Na4SnO4 (P-1) by r2SCANh => volume per atom 14.7 Å^3/atom [measured: volume = 15.05 Å³/atom (293 K, diffraction)]
Mg3ZnSe4 (I-42m) by r2SCAN meta-GGA => volume per atom 25.3 Å^3/atom
Ga3NiZr2 (Cm) by r2SCAN meta-GGA => volume per atom 16.6 Å^3/atom
BaOsSi (P4/nmm) by optB86b-vdW => volume per atom 25.0 Å^3/atom
Ga4SiSb2Te (I-42m) by HSE06+D3 => volume per atom 26.3 Å^3/atom
Ag2HgSSe3Sn (Cm) by r2SCAN+rVV10 => volume per atom 26.6 Å^3/atom
CaInPd (Pnma) by r2SCAN meta-GGA => volume per atom 22.6 Å^3/atom
AsLaP (P21/c) by r2SCAN+rVV10 => volume per atom 24.0 Å^3/atom
TlLaS2 (R-3m) by r2SCAN meta-GGA => volume per atom 29.4 Å^3/atom
Ag2ZnSnTe4 (I-4) by HSE06 hybrid DFT => volume per atom 32.4 Å^3/atom
Ba4Fe2I5S4 (I4/m) by r2SCAN meta-GGA => volume per atom 33.4 Å^3/atom [measured: volume = 32.34 Å³/atom (153 K, diffraction)]
Pd8GeTe2 (R-3c), no spin by r2SCAN meta-GGA => volume per atom 16.5 Å^3/atom